Computed values

formula & symmetry & system & method & calculated VBM–CBM gap [eV] & lab value \\
\hline
Ru$_{2}$CeSi$_{2}$ & I4/mmm, #139 & - & PBE+SOC & 0.00 & band gap 0 eV (a metal, no gap) \\
gallium indium nitride (Ga$_{2}$InN$_{3}$) & #146 & - & DFT (PBEsol) & 0.82 & - \\
Sn$_{2}$S$_{2}$SeTe & #156 & -1.5% uniaxial deformation along [0001], cell otherwise fixed & PBE+D3(BJ) & 0.00 & - \\
GaBP$_{2}$ & #115 & under biaxial strain of -1% in the (001) plane & B3LYP & 1.52 & - \\
ordered Al$_{0.75}$Ga$_{0.25}$As & #215 & under biaxial strain of -2.25% in the (111) plane & r2SCAN meta-GGA & 1.50 & unstrained Al0.75Ga0.25As (alloy, F-43m): band gap 2.0 eV (300 K, indirect, Schottky barrier photoresponse) \\
lanthanum cobaltite & #74 & - & r2SCAN meta-GGA & 0.00 & LaCoO3 (perovskite, R-3c): band gap 0.5 eV (low-spin state, t2g to eg gap) \\
Sc3Mn3Sn2 & P-6m2 & - & revTPSS & 0.00 & - \\
KSbO$_{2}$ & #166 & - & DFT (PBE) & 0.17 & - \\
HgMgSeTe & #160 & - & DFT (PBE) & 0.19 & - \\
ordered In$_{0.5}$Ga$_{0.5}$N & #8 & - & PBE+D3(BJ) & 0.65 & In0.5Ga0.5N (alloy, wurtzite, P63mc): band gap 1.75 eV (film, 295 K, optical absorption) \\
lead tin niobium oxide (Pb$_{2}$SnNbO$_{6}$) & #123 & at 10 GPa & r2SCAN meta-GGA & 0.00 & - \\
CrSBr & Pmmn & - & rVV10 & 0.34 & optical gap 1.37 eV (20 K, exciton resonance from polarised reflectance) \\